| Formula | Space group | System | Theory | Remark | B0 [GPa] | experiment |
|---|---|---|---|---|---|---|
| rhombohedral ordered In0.5Al0.5N | R-3m, rhombohedral | - | LDA | - | 223 | - |
| rock-salt lanthanum monotelluride | - | - | PBE | - | 55 | bulk modulus 60.6 GPa |
| Li5ClBr4 | I4/mmm | - | SevenNet-l3i5 (machine-learned potential) | - | 28 | - |
| tetragonal K4SrSe2I2 | P4/mmm, tetragonal | - | PET-OMat-S (machine-learned potential) | - | 11 | - |
| SnSi7 | P-43m | - | LDA | - | 84 | - |
| rhombohedral ordered Sc0.5Al0.5N | R-3m, rhombohedral | - | PBEsol | - | 232 | - |
| monoclinic HfTi3Ge4Si4 | C2, monoclinic | - | PET-OMat-S (machine-learned potential) | - | 121 | - |
| tetragonal cadmium scandium sulfide (CdSc2S4) | I-4, tetragonal | - | WC | - | 25 | - |
| cubic Pt-Au compound Pt3Au | Pm-3m, cubic | - | r²SCAN | - | 235 | - |
| cubic Li-Mg-Pd-Sn compound LiMgPdSn | F-43m, cubic | - | PBEsol | - | 84 | - |
| zinc-blende gallium(III) arsenide | - | - | PBEsol | - | 70 | bulk modulus 75 GPa (cubic) |
| cubic sodium gold sulfide (NaAu3S2) | Fd-3m, cubic | - | MACE-MPA-0 (machine-learned potential) | doubtful: the cell is unstable against strain in DFT | 30 | - |
| rock-salt tin(II) sulfide | - | - | MACE-MPA-0 (machine-learned potential) | - | 58 | SnS (Pnma): bulk modulus 36.6 GPa (synchrotron powder XRD under pressure) |
| tetragonal La2CoO4 | I4/mmm, tetragonal | - | MACE-MPA-0 (machine-learned potential) | - | 132 | - |
| trigonal Ni-Cu-Sn compound NiCuSn3 | P3m1, trigonal | - | PET-OMat-S (machine-learned potential) | - | 64 | - |
| hexagonal lithium sodium copper telluride (LiNa2CuTe2) | P-6m2, hexagonal | - | PBEsol | - | 29 | - |
| double perovskite Ba2ScNbO6 | - | - | PBE | - | 143 | - |
| orthorhombic SrHgPCl | Pmm2, orthorhombic | - | MACE-MPA-0 (machine-learned potential) | - | 22 | - |
| Ru3IrO8 | Cmmm | - | GFN1-xTB (tight binding) | - | 172 | - |
| Hf3Ti2WN6 | Pm | - | PET-OMat-S (machine-learned potential) | - | 266 | - |
| orthorhombic Ag-Cu-Sn compound AgCu2Sn | Pmm2, orthorhombic | - | PET-OMat-S (machine-learned potential) | - | 90 | - |
| 2H-SnS2 | P-3m1 | - | PBE+D3(BJ) | - | 37 | bulk modulus 27.9 GPa |
| rock-salt niobium mononitride | - | fixed ZrN cell | MACE-MPA-0 (machine-learned potential) | - | 155 | NbN (Fm-3m): bulk modulus 319 GPa (on a polycrystal) |
| orthorhombic W-Co-Ni compound WCoNi2 | Pmmm, orthorhombic | - | SevenNet-0 (machine-learned potential) | not the ground state | 266 | - |